Computed values

With optB88-vdW, we obtain for ZrTiSe4 (space group P2/m) a volume per atom of 24.4 Å^3/atom. Experimentally, ZrTiSe4 (P2/m) has a volume of 23.13 Å³/atom (diffraction).
With DFT (r2SCAN), we obtain for Bi2O3 (space group R-3c, No. 167) a volume per atom of 16.2 Å^3/atom. As measured, Bi2O3 (P-421c) has a volume of 16.88 Å³/atom (diffraction).
Calculations on Cu3Nb2O8 (space group P-1) with DFT-PBEsol (remark: not the ground state) yield a volume per atom of 11.4 Å^3/atom.
With DFT-PBEsol, we obtain for BaSrSn2N4 (space group I-4, No. 82) a volume per atom of 17.5 Å^3/atom.
Calculations on PtGeSe (space group Pca21, No. 29) with PET-MAD-S 1.6 (machine-learned potential) yield a volume per atom of 18.6 Å^3/atom. As measured, it has a volume of 18.24 Å³/atom (diffraction).
With optPBE-vdW, we obtain for In3GaTe4I4 (space group P1) a volume per atom of 40.7 Å^3/atom.
With B1WC, we obtain for PbTi2SnO6 (space group R3m) a volume per atom of 12.2 Å^3/atom.
With DFT-PBEsol, we obtain for Au3NbTe4 (space group P-43m, No. 215) (biaxially strained by -1% in the (110) plane) a volume per atom of 29.3 Å^3/atom.
With HISS, we obtain for AgCu2AlO4 (space group I-42m) a volume per atom of 11.2 Å^3/atom.
Calculations on V5Ge (space group Cmmm) (at 15 GPa) with DFT-PBEsol yield a volume per atom of 12.2 Å^3/atom.
With hybrid DFT (HSE06), we obtain for BaCuAlSi2 (space group I-4m2) (+0.8% uniaxial strain along [001]) a volume per atom of 19.9 Å^3/atom.
With rVV10, we obtain for YHTeSe (space group Pm, No. 6) a volume per atom of 27.3 Å^3/atom.
Calculations on Sc2PSe (space group P4/mmm, No. 123) with MACE-MPA-0 (machine-learned potential) yield a volume per atom of 19.3 Å^3/atom.
Calculations on Ta2WMo (space group F-43m) with AM05 yield a volume per atom of 16.4 Å^3/atom.
With SG4, we obtain for BaAu2Cu3 (space group P6/mmm, No. 191) a volume per atom of 18.5 Å^3/atom.
Calculations on YAlN2 (space group P3m1, No. 156) with SCAN yield a volume per atom of 14.2 Å^3/atom.
With DFT-PBEsol, we obtain for hexagonal GaN a volume per atom of 11.4 Å^3/atom. As measured, it has a volume of 11.52 Å³/atom (diffraction).
With MACE-MPA-0 (machine-learned potential), we obtain for Al3NPAs (space group P3m1, No. 156) (at 16 GPa) a volume per atom of 15.5 Å^3/atom.
With hybrid DFT (HSE06), we obtain for SrTiPt2Ga (space group I-4m2, No. 119) a volume per atom of 20.1 Å^3/atom.
Calculations on InAlB2N4 (space group Pm, No. 6) (uniaxial strain ∥ [001]: -0.75%) with DFT-PBEsol yield a volume per atom of 8.9 Å^3/atom.
With HSE12s, we obtain for LaGa2Al2 (space group Fmmm) a volume per atom of 20.5 Å^3/atom.
Calculations on PtRh3 (space group Pmm2) with PET-OMAD-S (machine-learned potential) yield a volume per atom of 13.9 Å^3/atom.
Calculations on Mg4TiSiO8 (space group F-43m, No. 216) with DFT (r2SCAN) yield a volume per atom of 9.9 Å^3/atom.
With optB88-vdW, we obtain for YZrCu2Al2 (space group P-6m2, No. 187) a volume per atom of 18.5 Å^3/atom.